| Crystal | Space group | Case | Theory | Result | measured |
|---|---|---|---|---|---|
| CdHgSeTe | P-4m2, #115 | Zn_Cd defect, 1 in 8 | DFT (r2SCAN) | lattice constant a 4.491 Å; lattice constant c 12.60 Å; mean distance from the doped site to its 4 nearest neighbours 2.580 Å; change in volume per atom -1.381 % | - |
| chalcopyrite CuAlSe2 | I-42d, #122 | In_Cu defect, 1 in 10 | DFT (r2SCAN) | lattice constant a 5.678 Å; lattice constant c 11.10 Å; mean distance from the doped site to its 4 nearest neighbours 2.928 Å; change in volume per atom 3.502 % | - |
| Cs3AuO | P63/mmc | - | DFT (r2SCAN) | lattice constant a 7.862 Å; lattice constant c 7.095 Å | a = 7.83 Å (X-ray diffraction) |
| MoVS3Se | P1, #1 | Sb_Mo defect (next to 4 S and 2 Se), 1 in 4 | r2SCAN+D3(BJ) | lattice constant a 3.265 Å; lattice constant b 5.668 Å; lattice constant c 12.65 Å; mean distance from the doped site to its 6 nearest neighbours 2.586 Å; change in volume per atom 4.195 % | - |
| MgHg4Se5 | F222 | S substituting for Se (site 1 of 3), 1 in 15 | DFT (r2SCAN) | lattice constant a 6.137 Å; lattice constant b 6.142 Å; lattice constant c 30.46 Å; mean distance from the doped site to its 4 nearest neighbours 2.583 Å; change in volume per atom -0.838 % | - |
| Ga7As3Sb4 | Cm, #8 | - | DFT (r2SCAN) | lattice constant a 7.278 Å; lattice constant b 4.202 Å; lattice constant c 24.15 Å | - |
| WAlO4 | C2/m | Ta substituting for Al, 25% Ta | DFT (r2SCAN) | lattice constant a 9.320 Å; lattice constant b 5.743 Å; lattice constant c 4.617 Å; mean distance from the doped site to its 6 nearest neighbours 1.970 Å; change in volume per atom 3.973 % | - |
| Sc4AgCu | P4/mmm | Pt substituting for Cu, 1 in 4 | DFT (r2SCAN) | lattice constant a 3.345 Å; lattice constant c 11.06 Å; mean distance from the doped site to its 8 nearest neighbours 2.827 Å; change in volume per atom 0.108 % | - |